Formula & Space group & Case & measured & Theory & Calculated E$_{g}$ (direct) [eV] \\
\hline
y-YDS & - & uniaxial strain ε = -1% along [100] & - & PBE & 5.593 \\
Al$_{4}$InN$_{5}$ & R$\bar{3}$m & - & Al0.8In0.2N (alloy, P63mc): band gap = 4.24 eV (film, along c, 300 K, spectroscopic ellipsometry) & PBE & 3.265 \\
CdZnSe$_{2}$ & P$\bar{4}$m2 & - & CdZnSe2 (alloy, F-43m): band gap = 2.1 eV (experimental value quoted from Adachi's 2009 compilation) & r2SCAN+rVV10 & 1.245 \\
YGaAl6O12 & P1 & - & - & PBE & 3.941 \\
SnGeF8 & - & sheet, on the lattice of TiSnF8 & - & r2SCAN & 4.634 \\
HfTiS$_{4}$ & P$\bar{3}$m1 & (0001) in-plane biaxial strain of -2% & - & HSE06 & 1.214 \\
InB$_{3}$N$_{2}$As$_{2}$ & Imm2 & - & - & PBE+D3(BJ) & 1.001 \\
Cd$_{4}$Zn$_{2}$S$_{3}$Se$_{3}$ & P3m1 & sheared by +4.5% between the [11$\bar{2}$0] and [0001] axes & - & HSE06@PBE & 1.598 \\
strontium hafnate (SrHfO$_{3}$) & I4/mcm & with the lattice vectors of SrTiO$_{3}$ & SrHfO3 (Pnma): band gap = 6.1 eV (film, spectroscopic ellipsometry) & HSE06 & 6.090 \\
elpasolite Cs$_{2}$NaYBr$_{6}$ & Fm$\bar{3}$m & - & - & r2SCAN+SOC & 4.614 \\
TiSi$_{5}$N$_{8}$ & I$\bar{4}$ & - & - & PBE & 2.673 \\
GaAlAs$_{2}$ & P3m1 & - & - & PBE0 & 2.188 \\
WMoO$_{6}$ & P2$_{1}$ & uniaxial strain ε = -1.5% along [010] & - & PW91 & 1.219 \\
AlGaB$_{4}$N$_{6}$ & Pm & (001) in-plane biaxial strain of -3% & - & GLLB-SC & 4.321 \\
hafnium orthosilicate (HfSiO$_{4}$) & I$\bar{4}$m2 & - & - & GW (G₀W₀@PBEsol) & 6.234 \\
WS3 & P4/ncc & - & - & HSE06 & 1.473 \\
Al6PAs5 & Pm & -1.5% biaxial strain in the (001) plane & - & HSE06@PBE & 1.963 \\
SnSiO$_{4}$ & I4$_{1}$/amd & - & - & r2SCAN & 3.052 \\
Ga$_{2}$AlN$_{3}$ & P3m1 & - & Ga2AlN3 (alloy, P63mc): band gap = 4.09 eV (film, photoluminescence peak) & HSE06 & 3.655 \\
HfPtS$_{4}$ & P2/m & - & - & PBE+rVV10L & 0.895 \\
AlInN$_{2}$ & Pm & with the lattice vectors of ScInN$_{2}$ & Al0.5In0.5N (alloy, wurtzite, P63mc): optical gap = 2.56 eV (film, sputtered on sapphire, degenerate n-type 10^20-10^21 cm-3, Burstein-Moss shifted) & MS2 & 1.111 \\
HfSnO$_{4}$ & P$\bar{4}$m2 & - & - & GW (G₀W₀@LDA) & 3.530 \\
Hg$_{2}$Cd$_{4}$Se$_{3}$Te$_{3}$ & P3m1 & with the lattice vectors of Hg$_{2}$Zn$_{4}$Se$_{3}$Te$_{3}$ & - & HSE06 & 0.253 \\
Sn$_{2}$S$_{3}$Se & P3m1 & (11$\bar{2}$0) in-plane biaxial strain of +3% & - & GW (G₀W₀@PBE) & 1.702 \\